First-principles data

[MACE-MPA-0 (machine-learned potential)] monoclinic La2CuP2O in C2/m, monoclinic, -0.5% biaxial strain in the (001) plane: energy relative to the unstrained structure = 0.546 meV per atom, avg. in-plane stress (+ = tension) = -0.879 GPa
[DFT-HSE06] rhombohedral Ca2TiBiSe6 in R-3, rhombohedral (remark: doubtful: it includes the strain energy of another functional's geometry): formation energy from the elements = -1.14 eV per atom
[TPSS] triclinic C10H24Cu2N4O8 in P-1, triclinic, at 4 GPa (remark: not the ground state; doubtful): CBM effective mass = 3.14 mₑ
[DFT (LDA)] rhombohedral MoB3 in R-3m, rhombohedral: electronic density of states near the Fermi level (within about 0.2 eV) = 0.112 states/eV per atom
[BEEF-vdW] monoclinic HfSnS4 in C2/m, monoclinic: formation energy from the elements = -0.99 eV per atom
[DFT-PBEsol] rhombohedral Ca3NiO4 in R-3c, rhombohedral: CBM effective mass = 2.60 mₑ
[r2SCAN+rVV10] In2MoWN6 in R3: orientationally averaged effective hole mass (harmonic average) = 0.921 mₑ, median optical transition energy = 4.109 eV
[DFT-r2SCAN] rhombohedral GaAl4PAs4 in R3m, rhombohedral: orientationally averaged effective hole mass (harmonic average) = 0.260 mₑ
[DFT-r2SCAN] rhombohedral LiYbS2 in R-3m, rhombohedral: volume per atom = 19.4 Å^3/atom
[PET-OMat-S (machine-learned potential)] monoclinic TaNb2Co2Al7 in Cm, monoclinic, +1.5% uniaxial strain along [010], other dimensions held: energy relative to the unstrained structure = 2.847 meV per atom, uniaxial normal stress (compression negative) = 3.950 GPa
[DFT-HSE06] trigonal ordered In0.5Ga0.5P in P3m1, trigonal: volume per atom = 23.0 Å^3/atom
[DFT-PBEsol] InBNSb in P3m1: volume per atom = 16.7 Å^3/atom
[HSE06+D3] trigonal In7GaTe3Se5 in P3m1, trigonal: computed smallest direct gap = 0.733 eV
[DFT-r2SCAN] tetragonal Hf3Pd5 in P4/mmm, tetragonal: electronic density of states near the Fermi level (within about 0.2 eV) = 0.467 states/eV per atom, Hill shear modulus = 57.81 GPa, aggregate Young's modulus Y (VRH) = 156.1 GPa, elastic modulus C11 = 226.1 GPa, elastic modulus C12 = 168.5 GPa, elastic modulus C13 = 125.5 GPa
[MACE-MPA-0 (machine-learned potential)] rhombohedral In4BAs4Sb in R3m, rhombohedral: min. optical phonon freq. at Γ (imag. as negative) = 28.26 1/cm
[DFT-PBEsol] monoclinic Pb2SnZnTe4 in C2/m, monoclinic: electronic density of states near the Fermi level (within about 0.2 eV) = 0.115 states/eV per atom
[DFT-r2SCAN] orthorhombic Pd2B in Pnnm, orthorhombic, at 4 GPa: electronic density of states near the Fermi level (within about 0.2 eV) = 0.258 states/eV per atom
[PET-OMAD-S (machine-learned potential)] rhombohedral Au2InSn4 in R-3m, rhombohedral: volume per atom = 25.1 Å^3/atom
[SG4] monoclinic Sr3CaHg4O8 in Pm, monoclinic: orientationally averaged effective hole mass (harmonic average) = 0.572 mₑ
[DFT-r2SCAN] L12 TaRh3: electronic density of states near the Fermi level (within about 0.2 eV) = 0.494 states/eV per atom, ⟨v_F⟩ = 5.572 10⁵ m/s, Hill shear modulus = 163.2 GPa, aggregate Young's modulus Y (VRH) = 411.4 GPa, elastic modulus C11 = 445.3 GPa, elastic modulus C12 = 207.2 GPa
[LDA (VWN)] trigonal RuRh2Al3 in P-3m1, trigonal: electronic density of states near the Fermi level (within about 0.2 eV) = 0.197 states/eV per atom
[DFT-HSE06] cubic RuPt in Pm-3m, cubic, on the lattice of RuAl: computed band gap = 0.00 eV
[DFT (LDA)] monoclinic C6H7N3OS in P21/c, monoclinic, at 4 GPa: computed smallest direct gap = 2.155 eV
[DFT-PBEsol] hexagonal Lu3NiGa2Al3 in P-62m, hexagonal: formation energy from the elements = -0.69 eV per atom
[mBEEF] cubic KTaN2 in Fd-3m, cubic: CBM effective mass = 0.47 mₑ
[DFT-PBEsol] Fe4Co4SiGe3 in Cc: volume per atom = 11.2 Å^3/atom
[MEAM (force field)] orthorhombic MnFe3Ni8 in Fmmm, orthorhombic (remark: without LO-TO splitting): highest phonon wavenumber at q = 0 (without LO–TO splitting) = 293 1/cm
[rev-vdW-DF2] cubic CS2 in Pa-3, cubic, +1.6% biaxial strain in the (001) plane: computed smallest direct gap = 3.107 eV
[DFT-r2SCAN] orthorhombic InSb in Cmcm, orthorhombic, +1% biaxial strain in the (010) plane: volume per atom = 29.2 Å^3/atom; vs observed: unstrained InSb (F-43m): volume 33.98 Å³/atom (diffraction)
[PET-MAD-S 1.6 (machine-learned potential)] HfTaNbWSi2 in Ama2: volume per atom = 16.1 Å^3/atom
[OFR2] orthorhombic Pd2PtNiSi4 in Amm2, orthorhombic (remark: doubtful: it includes the strain energy of another functional's geometry): formation energy from the elements = -0.46 eV per atom
[DFT-PBEsol] Co4NiPt4Cu in Cm, at 1.5 GPa: volume per atom = 12.6 Å^3/atom